Computed values

crystal  space group  method  G-modulus [GPa]  Young's modulus of elasticity [GPa]  Poisson ratio  density [g/cc]  modulus of hydrostatic compression [GPa]  AU  measured
rock-salt YbSe  -  r2SCAN+rVV10  46.1  110  0.19  8.65  59.7  0.87  bulk modulus 61 GPa (powder, high-pressure X-ray diffraction)
Nb5Mo4Pt intermetallic  P4/mmm  r²SCAN  70.4  191  0.36  10.4  225  0.61  -
Sr5Sn2P6  Pbam  r2SCAN+rVV10  30.3  75.7  0.25  4.11  50.1  0.31  -
monticellite (CaMgSiO4)  Pnma  r²SCAN  59.1  150  0.27  3.06  110  0.19  shear modulus 55.2 GPa (monticellite (olivine), single crystal, 298 K, isotropic average), density 3.06 g/cm³ (monticellite (olivine type)), bulk modulus 113 GPa (olivine, single crystal, 300 K, isothermal, K' fixed at 4, natural sample with minor Fe, high-pressure X-ray diffraction)
Gd(SO4)Cl  P2_1/c  r²SCAN  31.6  81.9  0.30  4.68  63.7  1.1  -
ZrPd9Bi2 intermetallic  P4/mmm  r²SCAN  41.7  114  0.37  12.1  150  0.25  -
vanadium antimonide (V3Sb2)  C2/m  r²SCAN  59.2  134  0.13  7.03  58.4  0.60  V3Sb2 (Fe3Sn2 type, R-3m): density 7.27 g/cm³ (X-ray density, X-ray diffraction)
Ba3Si2P4  C2/c  r2SCAN+rVV10  20.8  54.7  0.32  4.11  44.7  1.9  -
hexagonal RbNiF3  P63/mmc  r2SCAN+U  36.3  92.5  0.27  4.73  68.3  0.01  density 4.74 g/cm³ (6H, powder, X-ray density, X-ray diffraction)
rubidium scandium fluoride (RbSc3F10)  Pmma  r²SCAN  33.4  80.4  0.20  3.43  40.5  2.2  -
Sr2Fe2Ge2C  C2/m  r²SCAN  31.3  77.1  0.23  5.34  41.7  3.5  -
bismuth rhodium oxide (BiRh3O6)  Cmmm  r²SCAN  86.9  230  0.32  8.66  212  0.48  -